* IrCo [Pm], (010) biaxial strain, ε = -2%: GGA-PBE DOS near E<sub>F</sub> (about ±0.2 eV) 1.301 states/eV per atom, spin polarization near E<sub>F</sub> -12.53 %, maximum site-projected spin moment 1.602 μB, E(ε) − E(0) 17.83 meV/atom, average in-plane stress (σ<sub>xx</sub> + σ<sub>yy</sub>)/2 (tensile > 0) -11.39 GPa
* bcc Fe [Im-3m]: r²SCAN DOS near E<sub>F</sub> (about ±0.2 eV) 0.750 states/eV per atom, mean Fermi speed 4.448 10⁵ m/s, spin polarization near E<sub>F</sub> -67.71 %, Hill shear modulus 66.98 GPa, E<sub>VRH</sub> 178.3 GPa, second-order elastic constant C<sub>11</sub> 226.2 GPa [experiment: shear modulus = 81.4 GPa (polycrystal, 293 K, soft), Young's modulus = 211 GPa (electrolytic iron), C11 = 226 GPa (α, 298 K)]
* HfZrW2Cr2 [Imm2], +1.6% uniaxial strain along [010]: LAK DOS near E<sub>F</sub> (about ±0.2 eV) 0.459 states/eV per atom
* orthorhombic NiGe, +2.25% [100]/[010] shear strain: GGA-PBEsol DOS near E<sub>F</sub> (about ±0.2 eV) 0.276 states/eV per atom, E(ε) − E(0) 2.516 meV/atom, σ<sub>shear</sub> 2.718 GPa
* CsCl-type FeRh: WC DOS near E<sub>F</sub> (about ±0.2 eV) 1.044 states/eV per atom, mean Fermi speed 3.028 10⁵ m/s, spin polarization near E<sub>F</sub> -75.39 %, maximum site-projected spin moment 3.081 μB, Hill shear modulus 86.63 GPa, E<sub>VRH</sub> 229.9 GPa [experiment: ordered moment = 3.3 μB (for Fe, neutron diffraction), Young's modulus = 170 GPa (measured Young's modulus)]
* IrRh [P4/mmm], -2.25% biaxial strain in (001), no Poisson relaxation: DFT-LDA DOS near E<sub>F</sub> (about ±0.2 eV) 1.080 states/eV per atom, mean Fermi speed 6.270 10⁵ m/s
* RuNi [R-3m], (0001) biaxial strain, ε = +1.5%: r²SCAN DOS near E<sub>F</sub> (about ±0.2 eV) 1.263 states/eV per atom, mean Fermi speed 3.915 10⁵ m/s
* Ti<sub>3</sub>V<sub>2</sub>CN<sub>4</sub> [R-3m], +2.4% uniaxial deformation along [11-20]: GGA-PBE DOS near E<sub>F</sub> (about ±0.2 eV) 0.498 states/eV per atom
* Ca<sub>2</sub>LaCP [P4mm]: GGA-PBEsol DOS near E<sub>F</sub> (about ±0.2 eV) 0.111 states/eV per atom
* HfZrVN<sub>3</sub> [P3m1]: PBE+D3(BJ) (remark: doubtful) DOS near E<sub>F</sub> (about ±0.2 eV) 0.509 states/eV per atom
* ZrTiN<sub>2</sub> [P4/mmm], +1.5% uniaxial deformation along [001]: GGA-PBEsol DOS near E<sub>F</sub> (about ±0.2 eV) 0.429 states/eV per atom, mean Fermi speed 7.152 10⁵ m/s
* NbSiC2 [P63mc], -2.4% uniaxial strain along [11-20]: GGA-PBE DOS near E<sub>F</sub> (about ±0.2 eV) 0.444 states/eV per atom, E(ε) − E(0) 7.138 meV/atom, applied uniaxial stress (σ > 0 for tension) -7.723 GPa
* HfMoCO [P3m1]: r²SCAN DOS near E<sub>F</sub> (about ±0.2 eV) 0.351 states/eV per atom, mean Fermi speed 2.368 10⁵ m/s
* ZrTiSi<sub>2</sub> [Pmmm]: PBEsol+SOC DOS near E<sub>F</sub> (about ±0.2 eV) 0.524 states/eV per atom, mean Fermi speed 4.401 10⁵ m/s
* Si<sub>3</sub>C<sub>2</sub>Ge [Imm2]: PW91 DOS near E<sub>F</sub> (about ±0.2 eV) 0.135 states/eV per atom
* WTaTe<sub>4</sub> [P-6m2]: GGA-PBEsol DOS near E<sub>F</sub> (about ±0.2 eV) 0.527 states/eV per atom
* MoPd2Co3Si3 [Amm2]: optB88-vdW DOS near E<sub>F</sub> (about ±0.2 eV) 0.747 states/eV per atom
* Fe<sub>3</sub>Pt<sub>5</sub> [Pm]: GGA-PBEsol DOS near E<sub>F</sub> (about ±0.2 eV) 0.911 states/eV per atom, spin polarization near E<sub>F</sub> -28.12 %, maximum site-projected spin moment 2.957 μB
* SnPbGe<sub>2</sub> [P-4m2]: DFT-LDA DOS near E<sub>F</sub> (about ±0.2 eV) 0.118 states/eV per atom
* ZrSeTe [P-6m2]: revTPSS (remark: doubtful) DOS near E<sub>F</sub> (about ±0.2 eV) 0.415 states/eV per atom
* SbVSe<sub>4</sub> [P-6m2], (0001) biaxial strain, ε = +2%: rSCAN DOS near E<sub>F</sub> (about ±0.2 eV) 0.442 states/eV per atom, spin polarization near E<sub>F</sub> 19.44 %, maximum site-projected spin moment 1.259 μB
* Cr2AlBi [P2_1], (001) in-plane biaxial strain of +3%, no out-of-plane cell relaxation: DFT-LDA DOS near E<sub>F</sub> (about ±0.2 eV) 1.134 states/eV per atom, spin polarization near E<sub>F</sub> 33.61 %, maximum site-projected spin moment 1.152 μB, average in-plane stress (σ<sub>xx</sub> + σ<sub>yy</sub>)/2 (tensile > 0) 7.798 GPa
* PtNiCu<sub>3</sub> [P3m1]: GGA-PBEsol (remark: doubtful) DOS near E<sub>F</sub> (about ±0.2 eV) 0.775 states/eV per atom
* Sr<sub>2</sub>ZrVO<sub>6</sub> [P4/mmm]: GGA-PBEsol DOS near E<sub>F</sub> (about ±0.2 eV) 0.287 states/eV per atom, spin polarization near E<sub>F</sub> 82.19 %, maximum site-projected spin moment 0.817 μB
* AuAg2Bi2 [Cmce]: GGA-PBE DOS near E<sub>F</sub> (about ±0.2 eV) 0.447 states/eV per atom
* CoNi<sub>3</sub>Ge<sub>2</sub>Si<sub>2</sub> [Pm], (010) biaxial strain, ε = -0.8%: GGA-PBE DOS near E<sub>F</sub> (about ±0.2 eV) 0.304 states/eV per atom, E(ε) − E(0) 0.491 meV/atom, average in-plane stress (σ<sub>xx</sub> + σ<sub>yy</sub>)/2 (tensile > 0) -0.854 GPa
* In<sub>2</sub>PSb [R-3m]: rSCAN DOS near E<sub>F</sub> (about ±0.2 eV) 0.453 states/eV per atom, mean Fermi speed 8.062 10⁵ m/s
* LaBiTi2O6 [P4/mmm], at 4 GPa: GGA-PBE DOS near E<sub>F</sub> (about ±0.2 eV) 0.578 states/eV per atom
* PtPdSi<sub>2</sub> [Pmn2<sub>1</sub>]: BLYP DOS near E<sub>F</sub> (about ±0.2 eV) 0.272 states/eV per atom
* Ni3N [P6322]: r²SCAN DOS near E<sub>F</sub> (about ±0.2 eV) 0.572 states/eV per atom
* diamond-cubic Ge [Fd-3m]: PBE+SOC (remark: doubtful) DOS near E<sub>F</sub> (about ±0.2 eV) 0.017 states/eV per atom
* Ti2CSi [R-3m]: LAK DOS near E<sub>F</sub> (about ±0.2 eV) 0.420 states/eV per atom, mean Fermi speed 4.569 10⁵ m/s